{"formula": "Er₂CuGe₆(115) slab", "sg": "Amm2", "xc": "r2SCAN meta-GGA", "specific surface energy [J/m2]": 1.02}
{"formula": "CaTi₅O₁₁", "sg": "P2₁/c", "xc": "r2SCAN meta-GGA", "self-trapped hole (STH) level above E_v [eV]": 1.78, "E_ST(h⁺) [eV]": 0.657}
{"formula": "2-MnP₄", "xc": "r2SCAN meta-GGA", "ion-clamped dielectric constant (r²SCAN)": 16.79}
{"formula": "V₄Ga₂CN(0001) slab", "sg": "P3̄m1", "xc": "r2SCAN meta-GGA", "specific surface energy [J/m2]": 2.52}
{"formula": "Cu23VO24", "sg": "P-1", "xc": "r²SCAN+U", "cell volume per atom [Å³ per atom]": 10.4}
{"formula": "TiWRe2", "sg": "Fm-3m", "xc": "r²SCAN+rVV10", "heat of formation [eV/atom]": -0.40}
{"formula": "BaLa₂ZnS₅(112) slab", "sg": "I4/mcm", "xc": "the study of adsorption in HSE06 (starting from r²SCAN's structures)", "energy of adsorption of CO from the Heyd–Scuseria–Ernzerhof (HSE06) functional [eV]": -0.35}
{"formula": "Zr5N3", "sg": "C2/c", "xc": "r2SCAN meta-GGA", "compression modulus [GPa]": 186}
{"formula": "Mg₂GeSiN₄", "sg": "Pc", "xc": "r2SCAN meta-GGA", "calculated electronic band gap [eV]": 4.05}
{"formula": "Li5Sr3Cd2", "sg": "Cmmm", "xc": "r²SCAN+rVV10", "shear modulus G [GPa]": 8, "elastic modulus [GPa]": 21}
{"formula": "Ca2RuZn3", "sg": "R-3m", "case": "(01-12) surface", "xc": "r2SCAN meta-GGA", "vacuum work function [eV]": 3.02}
{"formula": "Hf₇Sn₈VF₄₈", "sg": "I4/mmm", "xc": "r²SCAN0", "remark": "the magnetic order is undecided", "largest local moment [μ_B]": 0.77, "magnetization [T]": 0.01}
{"formula": "Sc5HfN4", "sg": "C2/m", "case": "interstitial H", "xc": "DFT (PBEsol)", "binding energy of an extra hydrogen atom to the host lattice [eV]": 0.91, "excess volume of the cell with one added H atom over the pristine cell [Å^3]": -0.7, "change in total magnetic moment of the cell on adding one H atom [μ_B]": 0.00}
{"formula": "La₄Ni₂Ru(100) slab", "sg": "I4̄2d", "case": "without spin polarization", "xc": "r²SCAN+rVV10", "vacuum work function [eV]": 2.57}
{"formula": "Y₇RhNb₈O₃₂", "sg": "C2", "case": "without spin polarization", "xc": "r²SCANh", "heat of formation [eV/atom]": -3.27}
{"formula": "Ni₄Ta₂O₉(0001) slab", "sg": "P3̄c1", "xc": "BEEF-vdW, on RPBE's structures", "H adsorption energy (BEEF-vdW) [eV]": 0.11, "O adsorption energy (BEEF-vdW) [eV]": 2.41, "BEEF-vdW adsorption energy of H relative to that of O [eV]": -2.31}
{"formula": "Hf₆InN(0001) slab", "sg": "R3̄", "xc": "r2SCAN meta-GGA", "vacuum work function [eV]": 4.34}
{"formula": "Mo2Ge2C", "sg": "P63/mmc", "xc": "r2SCAN meta-GGA", "net spin moment [μ_B/atom]": 0.00}
{"formula": "LaSbOSe₂", "sg": "P2₁/m", "xc": "HSE06 hybrid DFT", "calculated minimum direct band gap [eV]": 0.16, "calculated electronic band gap E_g with SOC included [eV]": 0.14, "lab value": "LaSbOSe2 (P4/nmm): band gap 1.0 eV (powder, diffuse reflectance)"}
{"formula": "Ba₃ZnO₄", "sg": "R3̄c", "xc": "r2SCAN meta-GGA", "ρ_calc [g cm⁻³]": 6.03, "energy relative to the most stable decomposition products [meV atom⁻¹]": 27, "cohesive energy per atom [eV/atom]": 4.87}
{"formula": "Mn2Fe5Al", "sg": "I4/mmm", "case": "(001) surface", "xc": "RPBE", "oxygen adsorption energy calculated with the RPBE functional [eV]": -0.877}
{"formula": "BiGaSe₃", "sg": "Ama2", "xc": "HSE06 hybrid DFT", "calculated electronic band gap [eV]": 1.90}
{"formula": "post-perovskite CaRhO₃(001) slab", "xc": "r2SCAN meta-GGA", "meta-GGA (r2SCAN) adsorption energy for *H [eV]": -1.57, "E_ads of CH₃ (r2SCAN) [eV]": -0.46, "E_ads(H) − E_ads(CH₃) (r²SCAN) [eV]": -1.11}
{"formula": "ilmenite-type KSbO₃(0001) slab", "xc": "r2SCAN meta-GGA", "electron affinity χ from a semilocal functional [eV]": 0.56, "semilocal ionisation potential IP = E_vac − E_V [eV]": 4.21}
{"formula": "Hf3Pd3Al2", "sg": "P63/mcm", "case": "(10-10) surface", "xc": "r2SCAN meta-GGA", "meta-GGA (r2SCAN) adsorption energy for *H [eV]": -0.64, "meta-GGA (r2SCAN) adsorption energy for *N [eV]": -2.21, "difference in adsorption energies (H minus N) at the r²SCAN level [eV]": 1.565}
{"formula": "RbAu3Ge2", "sg": "Pmmn", "xc": "r2SCAN meta-GGA", "cell volume per atom [Å³ per atom]": 24.9}
{"formula": "Be2Sn2As3P", "sg": "C2", "case": "Ti on Sn's site", "xc": "the study of a defect in HSE06 (with r²SCAN's lattice and size correction)", "E_A − E_VBM of the defect (HSE06) [eV]": 0.69, "deepest defect energy level above the VBM or below the CBM, whichever is closer (DFT-HSE06) [eV]": 0.68}
{"formula": "Nb2S", "sg": "P4/nmm", "case": "(001) surface", "xc": "r2SCAN meta-GGA", "specific surface energy [J/m2]": 0.11}
{"formula": "ZnMn₂Te₄", "sg": "Fd3̄m", "xc": "r2SCAN meta-GGA", "cell volume per atom [Å³ per atom]": 27.4}
{"formula": "InZr₃N₂", "sg": "P6₃/mmc", "case": "neutral In vacancy defect (Vac_In), indium-rich environment", "xc": "r2SCAN meta-GGA", "formation enthalpy [eV]": 2.90}
{"formula": "Zr₂Nb₂C₃(311̄) slab", "sg": "C2/m", "xc": "RPBE", "oxygen adsorption energy calculated with the RPBE functional [eV]": -2.07}
{"formula": "FePd9Ga2", "sg": "P4/mmm", "xc": "r2SCAN meta-GGA", "remark": "the magnetic order is undecided", "largest local moment [μ_B]": 3.58, "magnetization [T]": 0.00, "absolute spin polarisation at the Fermi level [%]": 0.00, "energy by which FM order is favored over the best competing order [meV per magnetic atom]": -1}